Computed values

C15 V$_2$Ta; hybrid DFT (HSE06); density of states within about 0.2 eV of the Fermi level: 1.274 states/eV per atom
cubic Mo$_2$W (Fd$\bar{3}$m), in the WCr$_2$ lattice; optB86b-vdW; density of states within about 0.2 eV of the Fermi level: 0.950 states/eV per atom
A15 SnNb$_3$, under uniaxial strain of +1.6% in the [001] direction, other dimensions fixed; hybrid DFT (HSE06); density of states within about 0.2 eV of the Fermi level: 1.013 states/eV per atom
tetragonal Sn$_2$Mg$_2$Sr (I4/mmm); DFT (r2SCAN); density of states within about 0.2 eV of the Fermi level: 0.290 states/eV per atom
Mg2ZnIn (Cmmm), on the lattice of Mg2AuIn; r²SCAN+rVV10; density of states within about 0.2 eV of the Fermi level: 0.364 states/eV per atom
tetragonal Cd$_3$Zr$_2$ (P4/nmm); hybrid DFT (HSE06) (remark: doubtful); density of states within about 0.2 eV of the Fermi level: 0.552 states/eV per atom
rhombohedral V$_2$TiC$_2$ (R$\bar{3}$m); DFT (r2SCAN); density of states within about 0.2 eV of the Fermi level: 0.330 states/eV per atom; Drude plasma energy (mean over directions): 3.283 eV; Drude plasma energy (in the basal plane): 3.375 eV; Drude plasma energy (along c): 3.089 eV; resistivity times mean free path, ρλ (mean over directions): 20.12 10⁻¹⁶ Ω m²; resistivity times mean free path, ρλ (in the basal plane): 19.59 10⁻¹⁶ Ω m²
monoclinic Al$_3$Cu$_2$Ti (Pm); DFT (PBEsol); density of states within about 0.2 eV of the Fermi level: 0.385 states/eV per atom; shear modulus (Hill average): 63.36 GPa; Young's modulus (Hill average): 161.8 GPa; Drude plasma energy (mean over directions): 4.743 eV; resistivity times mean free path, ρλ (mean over directions): 13.31 10⁻¹⁶ Ω m²; Poisson's ratio (Hill average): 0.277
tetragonal NiIr$_5$ (P4/mmm), +2% isotropic strain within the (110) plane; BEEF-vdW; density of states within about 0.2 eV of the Fermi level: 1.224 states/eV per atom; energy relative to the unstrained cell: 16.82 meV/atom; mean in-plane stress, positive in tension: 9.271 GPa
orthorhombic AlAgTaTi (Pmmm), in the TiTaRuAl lattice; rMS-RPBEl; density of states within about 0.2 eV of the Fermi level: 0.930 states/eV per atom; mean Fermi velocity: 4.072 10⁵ m/s
trigonal In$_2$Cu$_3$Ni (P$\bar{3}$m1); LDA (VWN); density of states within about 0.2 eV of the Fermi level: 0.307 states/eV per atom
YPdZn (Cmcm); BEEF-vdW; density of states within about 0.2 eV of the Fermi level: 0.598 states/eV per atom
bcc Mo; DFT (r2SCAN); density of states within about 0.2 eV of the Fermi level: 0.570 states/eV per atom; mean Fermi velocity: 8.263 10⁵ m/s; Drude plasma energy (mean over directions): 8.649 eV; resistivity times mean free path, ρλ (mean over directions): 6.266 10⁻¹⁶ Ω m²; vs experimental value: plasma energy = 7.2 eV (295 K, Drude fit); Mo (Im-3m): product of resistivity and mean free path = 6.2 10⁻¹⁶ Ω m² (film, 295 K, by Fuchs' model, Fuchs-Sondheimer fit of resistivity against thickness)
monoclinic PtSnTe$_4$ (P2/m); DFT (LDA); density of states within about 0.2 eV of the Fermi level: 0.367 states/eV per atom
Ni3Al (Fm-3m); DFT (LDA); density of states within about 0.2 eV of the Fermi level: 0.664 states/eV per atom; mean Fermi velocity: 3.206 10⁵ m/s
rhombohedral NiV$_3$Hf$_2$ (R$\bar{3}$m), in the Ta$_2$V$_3$Ni lattice; r²SCAN+rVV10; density of states within about 0.2 eV of the Fermi level: 0.840 states/eV per atom
ScIrZn2 (I4/mmm); DFT (r2SCAN); density of states within about 0.2 eV of the Fermi level: 0.319 states/eV per atom; mean Fermi velocity: 7.147 10⁵ m/s; Drude plasma energy (mean over directions): 5.505 eV; Drude plasma energy (in the basal plane): 5.900 eV; Drude plasma energy (along c): 4.614 eV; resistivity times mean free path, ρλ (mean over directions): 12.61 10⁻¹⁶ Ω m²
trigonal InLaSi$_2$ (P$\bar{3}$m1); SCAN+rVV10; density of states within about 0.2 eV of the Fermi level: 0.265 states/eV per atom
rhombohedral TlAu$_3$Sc$_4$ (R$\bar{3}$m), at 3 gigapascals; hybrid DFT (HSE06); density of states within about 0.2 eV of the Fermi level: 0.499 states/eV per atom
WAu2Ag (P4/mmm); hybrid DFT (HSE06); density of states within about 0.2 eV of the Fermi level: 0.389 states/eV per atom; mean Fermi velocity: 5.694 10⁵ m/s; shear modulus (Hill average): 48.81 GPa; Young's modulus (Hill average): 133.2 GPa; elastic constant C11: 263.9 GPa; elastic constant C12: 97.72 GPa
Mg6Pd2Cu (P-3m1); r²SCAN+SOC; density of states within about 0.2 eV of the Fermi level: 0.345 states/eV per atom
monoclinic Sn$_2$Zn (C2/m); DFT (LDA); density of states within about 0.2 eV of the Fermi level: 0.457 states/eV per atom; mean Fermi velocity: 11.72 10⁵ m/s
MoSi2-type Ti2Pd (I4/mmm); PBEsol+SOC; density of states within about 0.2 eV of the Fermi level: 0.644 states/eV per atom; mean Fermi velocity: 4.011 10⁵ m/s
tetragonal SnCd$_4$S$_5$ (I4/mmm); DFT (LDA); density of states within about 0.2 eV of the Fermi level: 0.140 states/eV per atom
tetragonal Cu$_2$AgMg (P4/mmm); PBEsol+SOC; density of states within about 0.2 eV of the Fermi level: 0.308 states/eV per atom; mean Fermi velocity: 10.51 10⁵ m/s
tetragonal CuRu$_3$Si$_2$ (P4/mmm); DFT (PBEsol); density of states within about 0.2 eV of the Fermi level: 0.776 states/eV per atom; shear modulus (Hill average): 112.2 GPa; Young's modulus (Hill average): 292.9 GPa; elastic constant C11: 415.3 GPa; elastic constant C12: 187.5 GPa; elastic constant C13: 177.1 GPa
tetragonal Sc$_2$Te (P4/nmm); DFT (r2SCAN) (remark: doubtful: it relaxed to a cell whose proportions differ from the given one's by over 8%); density of states within about 0.2 eV of the Fermi level: 0.798 states/eV per atom; shear modulus (Hill average): 26.58 GPa; Young's modulus (Hill average): 62.73 GPa; elastic constant C11: 103.3 GPa; elastic constant C12: 42.85 GPa; elastic constant C13: 19.24 GPa
cubic Pt$_3$ZrB (Pm$\bar{3}$m); optB88-vdW; density of states within about 0.2 eV of the Fermi level: 0.900 states/eV per atom
TaIr2B4 (Immm); SCAN+rVV10; density of states within about 0.2 eV of the Fermi level: 0.177 states/eV per atom
rock-salt InTe, -2.4% isotropic strain within the (111) plane; hybrid DFT (HSE06) (remark: doubtful: the k-mesh, or the interpolation on it, may be too coarse); density of states within about 0.2 eV of the Fermi level: 0.434 states/eV per atom; mean Fermi velocity: 10.17 10⁵ m/s; mean in-plane stress, positive in tension: -1.194 GPa
trigonal Pb$_2$TiS$_3$Se$_3$ (P3m1); DFT (LDA); density of states within about 0.2 eV of the Fermi level: 0.277 states/eV per atom
orthorhombic Cu$_5$Au$_3$ (Cmmm); HISS+SOC; density of states within about 0.2 eV of the Fermi level: 0.224 states/eV per atom